ZnAlSbTe [R3m]; HSE06+D3; volume per atom 28 A^3/atom
calcium peroxide [I4/mmm]; HSE06 hybrid DFT; volume per atom 12 A^3/atom
Nb36PdGa17C18 [P-6m2]; r2SCAN meta-GGA; volume per atom 14 A^3/atom
Zr26PtP27 [Fm-3m]; DFT (PBEsol); volume per atom 18 A^3/atom
MoTc$_{2}$P$_{12}$ [C2/c]; r2SCAN meta-GGA; volume per atom 16 A^3/atom
CePdAs [P63/mmc]; r2SCAN+rVV10; volume per atom 21 A^3/atom
Pt$_{2}$Ag$_{3}$ [R-3m]; r2SCAN+rVV10; volume per atom 16 A^3/atom
BiOS [I4/mmm]; r2SCAN meta-GGA; volume per atom 19 A^3/atom
LaZnPO [P4/nmm]; HSE06 hybrid DFT; volume per atom 18 A^3/atom
LiIn2PSe2 [I-4m2]; HSE06 hybrid DFT; volume per atom 26 A^3/atom
YSGG (YSGG); HSE06 hybrid DFT; volume per atom 12 A^3/atom
YHf$_{2}$N$_{3}$ [P-3m1]; r2SCAN meta-GGA; volume per atom 12 A^3/atom
Ca$_{16}$Sn$_{15}$PO$_{48}$ [P-1]; r2SCANh; volume per atom 12 A^3/atom
Hg$_{8}$Cd$_{3}$MnTe$_{12}$ [P1]; r2SCAN+rVV10; volume per atom 34 A^3/atom
CuGa2AsSe2 [I-4m2]; r2SCAN meta-GGA; volume per atom 22 A^3/atom
Ba2YInTe5 [Cmc21]; r2SCAN+rVV10; volume per atom 36 A^3/atom; vs experiment: volume = 35.49 Å³/atom (153 K, diffraction)
BeSnAsP [Cc]; r2SCAN+rVV10; volume per atom 21 A^3/atom
CuInSnS$_{4}$ [P4$_{1}$22]; r2SCAN+rVV10; volume per atom 20 A^3/atom
ordered CdTe$_{0.2}$Se$_{0.8}$ [R3m]; r2SCAN+rVV10; volume per atom 30 A^3/atom
BaCu$_{3}$Si$_{2}$ [C2/m]; revTPSS; volume per atom 17 A^3/atom
antiperovskite Ce$_{3}$AlN; r2SCAN meta-GGA; volume per atom 24 A^3/atom
Nb$_{5}$Be$_{2}$Sb [I4/mcm]; r2SCAN+rVV10; volume per atom 16 A^3/atom
B33 ZrAl; r2SCAN meta-GGA; volume per atom 20 A^3/atom
CaTiPd$_{6}$ [P4/mmm]; r2SCAN meta-GGA; volume per atom 16 A^3/atom